DFT results

Mn₂Mo₃O₈ (P6₃mc, No. 186) by r2SCAN0 -> spin moment of Mn 4.24 μB, spin moment of Mo 0.00 μB; vs expt.: ordered moment = 4.2 μB (for Mn, 2 K, neutron powder diffraction)
Ga₂Sn₂S₅ (Pna2₁, No. 33), on the r2SCAN structure by r2SCAN0 -> computed band gap 3.16 eV; vs expt.: Ga2Sn2S5 (orthorhombic): band gap = 2.14 eV
C40 TaSi2 (P6422) by revPBE -> volume 14.8 Å³ per atom; vs expt.: volume = 14.47 Å³/atom (diffraction)
α-AlO(OH) by rev-vdW-DF2 -> computed least direct gap 5.74 eV
delta-MoN (P63mc) by PBE+U, Reuss's bound, as under hydrostatic pressure -> bulk modulus 204 GPa; vs expt.: bulk modulus = 345 GPa (powder, synchrotron X-ray diffraction in a diamond anvil cell)
NaCl by PBE+D3 -> volume 21.7 Å³ per atom; vs expt.: volume = 22.19 Å³/atom (diffraction)
rutile ZnF₂ by PBE+D3 -> computed least direct gap 3.53 eV; vs expt.: band gap = 7.0 eV
full-Heusler Ru₂VGe by PET-OMat (a learned potential that was trained on PBE), at its own relaxed structure and not DFT's -> volume 13.7 Å³ per atom
forsterite (Mg₂SiO₄) (Pnma, No. 62) by RPBE -> formation energy -2.65 eV per atom; vs expt.: formation enthalpy = -2174 kJ/mol (298 K)
K2CuNbS4 (Fddd), on the r2SCAN+rVV10 structure by r2SCAN0 -> computed least direct gap 4.09 eV
Nd3Ga3Ge2O10S3 (P-62c) by HSEsol -> lattice constant a 9.966 Å, lattice constant c 7.299 Å; vs expt.: a = 10.016, c = 7.337 Å (hexagonal, single crystal)
Ni2SiO4 (Fd-3m) by PBE -> isotropic shear modulus 87.2 GPa, isotropic Young's modulus 228 GPa, isotropic Poisson's ratio 0.308, elastic constant C11 320 GPa, elastic constant C12 137 GPa, elastic constant C13 137 GPa; vs expt.: shear modulus = 106 GPa (spinel, single crystal, 298 K), C11 = 366 GPa (single crystal, 293 K, Brillouin spectroscopy), C12 = 155 GPa (single crystal, 293 K, Brillouin spectroscopy); Ni2SiO4 (olivine, Pnma): Poisson's ratio = 0.29 (single crystal, 298 K, Hill average of single-crystal constants, Brillouin scattering)
KSb (P21/c) by HSE06, corrected for spin-orbit coupling -> formation energy -0.50 eV per atom; vs expt.: formation enthalpy = -83 kJ/mol (298 K, thermochemical tables)
HgCl₂ (Pnma, No. 62) by r2SCAN+D3 -> volume 26.9 Å³ per atom; vs expt.: volume = 27.37 Å³/atom (diffraction)
Nb₅Ge₃ (I4/mcm, No. 140) by optB86b-vdW -> magnetic moment 0.00 μB per atom
EuZn2P2 (P-3m1) by vdW-DF2 -> magnetic moment 1.39 μB per atom; vs expt.: saturation moment per atom = 1.4 μB (trigonal anti-La2O3 (CaAl2Si2) type, single crystal, in a saturating field, magnetisation versus field)